Calculations on Ca3Se2Te in P-3m1 (at 2 GPa) with PBEsol yield a volume of 26.2 Å³/atom. With HSE06, we obtain for Sn2GeSi in I-42d a volume of 27.9 Å³/atom. With HSE03, we obtain for InGa3NP2As in Pmm2 a volume of 19.6 Å³/atom. With r2SCAN+rVV10, we obtain for TiWN in P31m a volume of 12.0 Å³/atom. Calculations on rutile GeO2 in P42/mnm with PET-OMat-S (machine-learned potential) yield a volume of 9.8 Å³/atom. Experimentally, GeO2 (P42/mnm) has a volume of 9.23 Å³/atom (diffraction). Calculations on SiO2 in Cc with r²SCAN yield a volume of 15.1 Å³/atom. Experimentally, SiO2 (Cc) has a volume of 14.65 Å³/atom (diffraction). With PBEsol, we obtain for LiPbSeI in R3m a volume of 27.6 Å³/atom. Calculations on InAl3P3As in P3m1 with HSE06 yield a volume of 22.3 Å³/atom. With r²SCAN, we obtain for SnTe in Pnma a volume of 33.1 Å³/atom. Measurements on SnTe (Fm-3m) find a volume of 31.45 Å³/atom (diffraction). Calculations on AlB3As4 in R3m (at 20 GPa) with r²SCAN yield a volume of 13.8 Å³/atom. With SevenNet-l3i5+D3(BJ) (machine-learned potential), we obtain for BaSrCa2Ge2 in Pmn21 a volume of 31.1 Å³/atom. With HSE06, we obtain for Ag2LiSb in P63/mmc a volume of 20.4 Å³/atom.